Computed values

r2SCAN meta-GGA gives cubic perovskite potassium zinc trifluoride a volume of 13.3 Å³ per atom. In experiments on KZnF3 (Pm-3m), the volume is 13.29 Å³/atom (diffraction). PET-OMat-S (machine-learned potential) predicts that ordered Hf0.4Zr0.6N in No. 12 has a bulk modulus of 242 GPa. HSE06@PBE gives CsGaTe2 in C2/c (-3% biaxial strain in the (010) plane) a calculated band gap of 2.25 eV. HSE06@PBE predicts that an atomically thin sheet of ordered WS1.5Se0.5 (+3% uniaxial strain along the shortest lattice vector) (remark: doubtful) has an ionization energy of 5.56 eV. GFN1-xTB (tight binding) predicts that hexagonal-diamond Ge in P63/mmc (remark: without LO-TO splitting) has a highest zone-center phonon of 231 cm⁻¹. Experiment gives it a highest zone-centre phonon of 299 cm⁻¹ (4-layer polytype, powder, Raman). DFT (PBEsol) predicts that PtPdSe2S2 in P21/c has a volume of 20.9 Å³ per atom. DFT (PBE) predicts that MnTe (manganese monotelluride) in No. 225 has a bulk modulus of 42 GPa. Experimentally, MnTe (P63/mmc) has a bulk modulus of 54 GPa. DFT (PBE) predicts that α-manganous sulfate has a lattice constant a of 5.325 Å, a lattice constant b of 8.177 Å, a lattice constant c of 6.923 Å, a density of 3.327 g/cm³, a mean distance to the nearest neighbour of 1.590 Å and a shortest distance from S to its first shell of neighbours of 1.473 Å. Measurements on MnSO4 (Cmcm) find a = 5.267, b = 8.046, c = 6.848 Å (diffraction, on the paper's own axes) and a density of 3.46 g/cm³ (α, X-ray density, from lattice constants). r2SCAN meta-GGA gives wurtzite ZnS in P63mc a calculated smallest direct gap of 2.807 eV. As measured, it has a band gap of 3.91 eV (2H, 2 K, gap at Gamma). DFT (PBEsol) gives C3 Ge2 Si5 in No. 119 (biaxially strained by -0.8% in the (001) plane) a strain normal to the (001) plane of 0.710 %. DFT-LDA predicts that Ge11 Si1 in No. 156 (under uniaxial strain of -1.5% in the [11-20] direction) has a calculated band gap of 0.00 eV. DFT (PBEsol) gives ScAlO3 (scandium orthoaluminate) in No. 127 (remark: without LO-TO splitting) a highest zone-center phonon of 885 cm⁻¹. r2SCAN meta-GGA predicts that ReO3-type tungstia (remark: doubtful: it includes the strain energy of another functional's geometry) has an energy relative to the P4/ncc structure of 37.98 meV/atom. HSE06 hybrid DFT predicts that an atomically thin sheet of Br1 Ge2 P1 (under an in-plane biaxial strain of -1.2%) has a calculated band gap of 1.68 eV. PET-MAD-S 1.6 (machine-learned potential) predicts that C1 Na2 Ni2 S1 in No. 99 (biaxially strained by +1% in the (001) plane) (remark: doubtful: it relaxed to a cell whose proportions differ from the given one's by over 8%) has an energy relative to the unstrained cell of 1.917 meV/atom and a mean in-plane stress, positive in tension of 1.389 GPa. DFT (PBEsol) gives ordered SnS0.25Se0.75 in No. 47 a density of 6.010 g/cm³, a mean distance to the nearest neighbour of 2.930 Å, a lattice constant a of 4.170 Å, a lattice constant b of 5.906 Å, a lattice constant c of 8.344 Å and a mean distance from the Sn site to its 6 nearest neighbours of 2.951 Å. DFT-LDA gives Mg1 Mn2 Se4 in No. 227 (with the lattice vectors of MgMn2S4) a mean distance to the nearest neighbour of 2.323 Å and a mean distance from the Se site to its 4 nearest neighbours of 2.324 Å. DFT (PBE) predicts that Ga2TeSe in P-6m2 (-2.4% uniaxial strain along [11-20]) has a calculated smallest direct gap of 0.373 eV. As measured, GaTe0.5Se0.5 (alloy, monoclinic, C2/m) has a band gap of 1.8 eV (nanostructure, photoluminescence). DFT (PBEsol) gives ordered W0.5Mo0.5N in No. 156 (under uniaxial strain of +1.2% in the [11-20] direction) a volume of 10.0 Å³ per atom. DFT (PBEsol) predicts that an atomically thin sheet of Bi2 In1 Sb1 Te6 has a calculated band gap of 0.52 eV. WC predicts that La4 Lu1 Sc3 Si4 in No. 12 (under uniaxial strain of -0.5% in the [001] direction) has a density of states within about 0.4 eV of the Fermi level of 1.093 states/eV per atom. PBE+U predicts that Cs1 Fe1 O2 Rb1 in No. 19 has a formation energy of -1.45 eV per atom. DFT (PBE) gives Na2 Nb3 S6 in No. 155 (under uniaxial strain of +2% in the [0001] direction) (remark: doubtful) a density of states within about 0.4 eV of the Fermi level of 0.302 states/eV per atom. PET-MAD-S 1.6 (machine-learned potential) gives ordered Sn0.5Ge0.5 in No. 216 a volume of 29.1 Å³ per atom.